First-principles data

| formula | symmetry | system | functional | remark | result | observed |
|---|---|---|---|---|---|---|
| Co12TaTi3 | R-3m | - | optB86b-vdW | - | D(E) averaged from about 0.4 eV below to about 0.4 eV above EF 1.185 states/eV per atom | - |
| NiCu2Zn | P4/mmm | +3% uniaxial strain along [001] | PET-OMAD-S (machine-learned potential) | without LO-TO splitting | ω_max(Γ) 259 1/cm | - |
| alpha′-Ag3In | - | - | r2SCAN | without LO-TO splitting | ω_max(Γ) 148 1/cm | - |
| wurtzite InSb | - | - | revPBE | - | K0 34 GPa | InSb (zincblende, F-43m): bulk modulus = 47 GPa |
| TaW2 | Fmmm | +1.5% uniaxial strain along [010], other dimensions held | PBE | - | D(E) averaged from about 0.2 eV below to about 0.2 eV above EF 0.468 states/eV per atom; ⟨vF⟩ 7.335 10⁵ m/s; strain-induced change in total energy 4.220 meV per atom; σ_uniaxial (tensile > 0) 5.464 GPa | - |
| BaO9Si3Zr | P-6c2 | -4.5% biaxial strain in the (0001) plane | rigid-ion Morse (force field) | - | average volume per atom 14 A^3/atom | - |
| GeHfO6Zn2 | R3 | - | PBE | - | elastic tensor component C13 115.2 GPa; elastic tensor component C33 260.1 GPa; elastic tensor component C44 86.71 GPa; Poisson's ratio (Voigt–Reuss–Hill average) 0.291; isotropic aggregate VP 6.478 km s⁻¹; isotropic aggregate VS 3.518 km s⁻¹ | - |
| TiAlO3 | R3c | +3% uniaxial strain along [1-100], other dimensions held | PBEsol | - | net magnetic moment μ 0.2 μ_B/atom | - |
| Ga2InPSb2 | I-4m2 | - | PBEsol+D3(BJ) | - | theoretical band gap Eg 0.0 eV | - |
| In5AlN3As3 | Cm | +0.75% uniaxial strain along [010] | PBE | - | lattice parameter a 14.72 angstrom; lattice parameter b 3.943 angstrom; unit cell dimension c 8.874 angstrom; ρ 5.786 g/cm³; mean nearest-neighbour distance 2.232 angstrom; shortest Al–neighbor distance in the first coordination shell 1.898 angstrom | - |
| AlLuO3 | P3m1 | - | PBE | - | wavenumber of the lowest-lying optical phonon at the Brillouin zone centre (negative if imaginary) 116.5 1/cm; mean electronic dielectric constant ε∞ 3.731 | - |
| Mg2Pb3S4Se | Imm2 | +0.75% shear strain between [001] and [100] | PET-OMat-S (machine-learned potential) | - | strain-induced change in total energy -1.539 meV per atom; shearing stress -0.312 GPa | - |
| ordered Hf0.5Ti0.5O2 | P2/c | - | PBEsol | - | average volume per atom 10 A^3/atom | - |
| In3Ga2AlSb6 | Cm | - | PBE | - | mean distance between the antimony site and the 4 closest atoms 2.784 angstrom | - |
| Al3Ga2N8Y3 | Cm | - | PBEsol | - | ΔHf -1.1 eV per atom | - |
| niggliite (PtSn) | - | -3% uniaxial strain along [11-20] | LDA | - | D(E) averaged from about 0.2 eV below to about 0.2 eV above EF 0.356 states/eV per atom; ⟨vF⟩ 9.874 10⁵ m/s; strain-induced change in total energy 4.817 meV per atom; σ_uniaxial (tensile > 0) -2.534 GPa | - |
| B4InZn | Pmmm | - | r2SCAN | - | theoretical band gap Eg 0.0 eV | - |
| CdIn2Se4 | P-42m | - | PBEsol | without LO-TO splitting | ω_max(Γ) 210 1/cm | - |
| KMgSb | P63mc | - | WC | - | theoretical band gap Eg 0.6 eV | - |
| MnMoCN | P-6m2 | - | PBE | doubtful: it includes the strain energy of another functional's geometry | ΔHf -0.2 eV per atom | - |
| OZn | P4/nmm | - | PBE+D3(BJ) | - | average volume per atom 13 A^3/atom | OZn (P63mc): volume = 11.90 Å³/atom (293 K, diffraction) |
| GaP | F-43m | on the lattice of GaAs | PBEsol | - | theoretical Eg (direct) 0.836 eV | unstrained GaP (F-43m): smallest direct gap = 2.78 eV (E0 end point of the alloy series) |
| BiCl3 | - | free-standing 2D crystal | HSE06 | - | theoretical band gap Eg 4.2 eV | - |
| Ba2FeMoSe6 | I4/m | - | PET-OMat-S (machine-learned potential) | - | elastic tensor component C44 7.59 GPa; Poisson's ratio (Voigt–Reuss–Hill average) 0.327; isotropic aggregate VP 3.276 km s⁻¹; isotropic aggregate VS 1.660 km s⁻¹; elastic Debye temperature θD 187.0 K | - |